ordered Mg₀.₅Cd₀.₂₅Zn₀.₂₅O (R3m, No. 160), +2% uniaxial strain along [0001] | GGA-PBEsol | unit-cell edge length a 3.050 Å | cell parameter along the c axis 31.12 Å | mass density 5.771 g/cm3 | average nearest-neighbor distance ⟨dNN⟩ 2.155 Å | shortest center-to-vertex distance in the O coordination polyhedron 2.115 Å | distance from oxygen to the furthest atom in its first coordination sphere 2.339 Å
SiTa (P2₁3, No. 198) | r²SCAN | unit-cell edge length a 5.019 Å | mass density 10.98 g/cm3 | average nearest-neighbor distance ⟨dNN⟩ 2.544 Å
CH4 (I-43m), at 0.5 GPa | HSE06+D3 (remark: doubtful: two programs disagree under rVV10) | unit-cell edge length a 4.399 Å | volume strain εV -9.412 %
Sr2SnO4 (P21/m), at 4 GPa | r²SCAN | unit-cell edge length a 6.039 Å | unit-cell edge length b 5.920 Å | cell parameter along the c axis 6.889 Å | mass density 5.124 g/cm3 | average nearest-neighbor distance ⟨dNN⟩ 2.077 Å
SnBi2Se2Te2 (R3m), +0.8% biaxial strain in the (0001) plane | rVV10 | unit-cell edge length a 4.418 Å | cell parameter along the c axis 40.78 Å | mass density 6.864 g/cm3 | average nearest-neighbor distance ⟨dNN⟩ 3.018 Å | shortest center-to-vertex distance in the Bi coordination polyhedron 2.937 Å | distance from bismuth to the furthest atom in its first coordination sphere 3.265 Å
MoPt₄ (I4/m, No. 87), -1% biaxial strain in the (001) plane | r²SCAN | unit-cell edge length a 6.174 Å | cell parameter along the c axis 3.949 Å | mass density 19.33 g/cm3 | average nearest-neighbor distance ⟨dNN⟩ 2.736 Å | shortest center-to-vertex distance in the Mo coordination polyhedron 2.758 Å | distance from molybdenum to the furthest atom in its first coordination sphere 2.761 Å
BaCuP (P6₃/mmc, No. 194) | r²SCAN | unit-cell edge length a 4.190 Å | cell parameter along the c axis 9.209 Å | mass density 5.500 g/cm3 | average nearest-neighbor distance ⟨dNN⟩ 2.726 Å [experiment: a = 4.239 Å (X-ray diffraction)]
S₃Sb₂ (P2₁/c, No. 14) | r2SCAN+D3(BJ) | unit-cell edge length a 4.251 Å | unit-cell edge length b 9.819 Å | cell parameter along the c axis 13.16 Å | mass density 4.328 g/cm3 | average nearest-neighbor distance ⟨dNN⟩ 2.464 Å | angle β between the conventional lattice vectors a and c 108.3 ° [experiment: S3Sb2 (stibnite, Pnma): density = 4.5 g/cm³]
ordered Mg₀.₄Cd₀.₂Zn₀.₄O (R3m, No. 160) | r²SCAN | unit-cell edge length a 3.273 Å | cell parameter along the c axis 40.80 Å | mass density 4.892 g/cm3 | average nearest-neighbor distance ⟨dNN⟩ 1.981 Å
Rb2PdF5 (P4/mmm), at 7.5 GPa | r²SCAN | unit-cell edge length a 5.515 Å | cell parameter along the c axis 4.133 Å | mass density 4.919 g/cm3 | average nearest-neighbor distance ⟨dNN⟩ 2.163 Å | shortest center-to-vertex distance in the Rb coordination polyhedron 2.757 Å | distance from rubidium to the furthest atom in its first coordination sphere 2.841 Å
WTiSi3C5 (P3m1) | r²SCAN | unit-cell edge length a 3.129 Å | cell parameter along the c axis 13.46 Å | mass density 5.469 g/cm3
AlPtTa (F4̄3m, No. 216) | r²SCAN | unit-cell edge length a 6.035 Å | mass density 12.18 g/cm3 | average nearest-neighbor distance ⟨dNN⟩ 2.613 Å
FePd2Cu (P4/mmm), +0.75% uniaxial strain along [001] | r²SCAN | unit-cell edge length a 2.756 Å | cell parameter along the c axis 7.123 Å | mass density 10.20 g/cm3 | average nearest-neighbor distance ⟨dNN⟩ 2.638 Å | shortest center-to-vertex distance in the Cu coordination polyhedron 2.636 Å | distance from copper to the furthest atom in its first coordination sphere 2.756 Å
ordered Si₀.₅Ge₀.₃₇₅Sn₀.₁₂₅ (Pm, No. 6) | r²SCAN | unit-cell edge length a 6.587 Å | unit-cell edge length b 3.984 Å | cell parameter along the c axis 6.927 Å | mass density 4.100 g/cm3 | average nearest-neighbor distance ⟨dNN⟩ 2.411 Å | angle β between the conventional lattice vectors a and c 90.03 °
Mg₂Ni₃Si (R3̄m, No. 166) | r²SCAN | unit-cell edge length a 4.947 Å | cell parameter along the c axis 10.98 Å | mass density 5.411 g/cm3 | average nearest-neighbor distance ⟨dNN⟩ 2.445 Å [experiment: a = 5.004, c = 11.089 Å]
SrCaAu2Zn (Imm2), +2% uniaxial strain along [001] | r²SCAN | unit-cell edge length a 4.232 Å | unit-cell edge length b 6.332 Å | cell parameter along the c axis 9.237 Å | mass density 7.877 g/cm3 | average nearest-neighbor distance ⟨dNN⟩ 2.882 Å | shortest center-to-vertex distance in the Sr coordination polyhedron 3.202 Å